## O6 Pb2 Ti1 Zr1 [I4mm]
DFT-r2SCAN results
mean ε_∞: 6.00
average polar phonon energy: 50 meV
mean energy of the phonon modes ⟨E_ph⟩: 36 meV
measured: PbZr0.5Ti0.5O3 (perovskite, P4mm): electronic permittivity 5.64 (film, spectroscopic ellipsometry)

## Ba1 Ca1 Si1 [Pnma]
DFT-r2SCAN results
mean ε_∞: 14.07

## O8 Sn1 Ti3 [Immm]
DFT-r2SCAN results
mean ε_∞: 6.09

## cubic Ag₃PO₄
DFT-r2SCAN results
mean ε_∞: 4.10

## kyawthuite (BiSbO₄)
DFT-r2SCAN results
mean ε_∞: 5.00
mean static relative permittivity ε_s: 19.5
average polar phonon energy: 58 meV
mean energy of the phonon modes ⟨E_ph⟩: 44 meV
measured: static permittivity 19.3 (powder, microwave dielectric measurement)

## Sr2GeS4 [P21/m]
r²SCAN+rVV10 and r²SCAN results
mean ε_∞: 4.63

## Hf1 S2 [R3̄m]
DFT-r2SCAN results
mean ε_∞: 7.20
mean static relative permittivity ε_s: 24.0
average polar phonon energy: 36 meV
mean energy of the phonon modes ⟨E_ph⟩: 27 meV
measured: Hf1 S2 (CdI2 type, P-3m1): static permittivity 20.5 (in the basal plane, 298 K, infrared reflectance); Hf1 S2 (P-3m1): electronic permittivity 6.2 (in the basal plane)

## Ga2AlAsTe3 [Cm]
r²SCAN+rVV10 and r²SCAN results
mean ε_∞: 9.80

## O8 Sr3 V2 [R3̄m]
DFT-r2SCAN results
mean ε_∞: 3.59

## chalcopyrite CdSiSb₂
r²SCAN+rVV10 and r²SCAN results
mean ε_∞: 14.59

## La1 Mg1 Nb1 O6 Sr1 [I4̄]
DFT-r2SCAN results
mean ε_∞: 4.40

## monoclinic ZnWO₄
DFT-r2SCAN results
mean ε_∞: 4.90
mean static relative permittivity ε_s: 17.1
average polar phonon energy: 67 meV
mean energy of the phonon modes ⟨E_ph⟩: 47 meV
measured: static permittivity 15 (microwave permittivity)

## Bi1 La1 O1 S2 [P4/nmm]
r²SCAN+rVV10 and r²SCAN results
mean ε_∞: 11.58

## Ba1 Se4 Sn1 Sr1 [Ama2]
r²SCAN+rVV10 and r²SCAN results
mean ε_∞: 5.43

## Hf2 S7 Sb2 [Imm2]
r²SCAN+rVV10 and r²SCAN results
mean ε_∞: 8.36

## O4 Ti1 Zr1 [P2/c]
DFT-r2SCAN results
mean ε_∞: 5.70
mean static relative permittivity ε_s: 27.4
average polar phonon energy: 82 meV
mean energy of the phonon modes ⟨E_ph⟩: 49 meV
measured: O4 Ti1 Zr1 (Pbcn): static permittivity 43.1 (ceramic, cation-disordered, at 8.25 GHz)

## Cu2CdGeSe2S2 [C2]
DFT-r2SCAN results
mean ε_∞: 9.71

## Al1 Cu2 In1 Se4 [I4̄2m]
DFT-r2SCAN results
mean ε_∞: 8.74

## As1 Bi1 Mg2 O6 [Cmcm]
DFT-r2SCAN results
mean ε_∞: 3.43

## O4 Sn1 Ti1 [Cmmm]
DFT-r2SCAN results
mean ε_∞: 5.24

## O9 Sr3 W2 [R3̄c]
DFT-r2SCAN results
mean ε_∞: 3.84

## Se3 Si1 Tl2 [P1̄]
DFT-r2SCAN results
mean ε_∞: 7.50
mean static relative permittivity ε_s: 19.6
average polar phonon energy: 13 meV
mean energy of the phonon modes ⟨E_ph⟩: 17 meV

## Mo3 Se4 Te2 [P3m1]
r²SCAN+rVV10 and r²SCAN results
mean ε_∞: 13.52

## SrAg2SnSe3S [P1]
r²SCAN+rVV10 and r²SCAN results
mean ε_∞: 7.30